Computed values

* CsRb2Na3P2 (space group R-3m, no. 166): vdW-DF3-opt2 calculated band gap 0.29 eV
* GaB2N2P (space group I-4m2), at 3 GPa: PET-OMat-S (machine-learned potential) volume 9.6 Å³ per atom
* Mg5Cu (space group P-62m, no. 189): LDA formation energy 0.03 eV per atom
* SrSn3Se4 (space group Pm-3m): PBEsol formation energy -0.83 eV per atom
* Cd3Pt4Al (space group I4/mmm, no. 139): PBEsol formation energy -0.49 eV per atom
* MoPt2 (space group Immm, no. 71), -0.5% uniaxial deformation along [100]: r2SCAN lattice constant a 2.746 Å, lattice constant b 3.965 Å, lattice constant c 8.306 Å, density 17.85 g/cm³, mean distance to the nearest neighbour 2.725 Å, shortest distance from Mo to its first shell of neighbours 2.746 Å [observed: MoPt2 (Immm): a = 2.748, b = 3.915, c = 8.238 Å (diffraction, on the paper's own axes)]
* PtNiAl2 (space group I-4m2, no. 119): r2SCAN resistivity at 300 K 10.6 μΩ cm
* MgBi2ZrO6 (space group R-3): HSE06 calculated smallest direct gap 3.814 eV